Task: estimate the r2SCAN result for Li6SbAs (space group R-3m).
Answer: computed direct gap E_g,dir 1.977 eV

Q: What does MACE-MPA-0 (machine-learned potential) give for the neutral point defect Vac_{N} in rock-salt InN (space group Fm-3m) (32-atom supercell, N-rich conditions)?
A: The formation enthalpy is 0.91 eV.

Q: What does PBE0@PBE give for the rutile-type SiO2(100) surface (6.4 Å thin film)?
A: The computed band gap is 7.23 eV.
Measurements on bulk SiO2 (P42/mnm) find an optical gap of 8.75 eV (single crystal, 290 K, optical absorption threshold).

Q: What does PBE give for the Cd3MgSe2Te2(11-20) surface (space group P3m1) (6.8 Å thin film)?
A: The nearest-neighbor distance averaged over all atoms is 2.671 angstrom, the distance between the top and bottom atomic planes of the slab is 5.118 angstrom and the shortest nearest-neighbor distance is 2.520 angstrom.

Task: estimate the PBEsol result for the Rh2NdSi2(100) surface (space group I4/mmm) (8.0 Å thin film) (remark: 4f levels left out).
Answer: computed band gap 0.00 eV

Task: estimate the HSE06 result for the point defect Nb_{Hf} in TiHfO4 (space group Pmc21) (1-in-4 replacement) (remark: doubtful: the run may have ended in a false, metastable or unconverged electronic or spin state).
Answer: computed largest energy gap near the Fermi level 4.310 eV, computed gap between the highest occupied and lowest unoccupied levels 0.000 eV, net spin magnetic moment per cell 0.000 μ_B and maximum site-projected spin moment 0.000 μ_B
As measured, TiHfO4 (orthorhombic, Pbcn) has an optical gap of 3.42 eV (nanostructure, nanocrystalline sputtered film, allowed indirect transition, optical transmission).

Task: estimate the r2SCAN result for R-Nb2O5.
Answer: mean atomic volume 14.0 Å3/atom
As measured, it has a volume of 14.64 Å³/atom (diffraction).

Task: estimate the PBEsol result for a neutral Al vacancy (site 2 of 2) in InGaAl2N4 (space group Pm) (32-atom cell).
Answer: net spin magnetic moment per cell 3 μ_B and maximum site-projected spin moment 0.436 μ_B

Q: What does PBE give for the VTiSi4(010) surface (space group Amm2) (6.9 Å thin film)?
A: The density of states N(E) averaged over approximately E_F ± 0.2 eV is 0.539 states/eV per atom.

Q: What does PW91 give for the IrRu(11-20) surface (space group P-6m2) (6.8 Å thin film)?
A: The density of states N(E) averaged over approximately E_F ± 0.2 eV is 1.413 states/eV per atom.

Task: estimate the MACE-MPA-0+D3(BJ) (machine-learned potential) result for SnGeO4 (space group P21/m) (remark: doubtful).
Answer: mean atomic volume 12.4 Å3/atom

Task: estimate the TPSS result for the neutral point defect Vac_{Na} in P2-type CoNaO2 (32-atom host supercell).
Answer: net spin magnetic moment per cell 1 μ_B and maximum site-projected spin moment 0.116 μ_B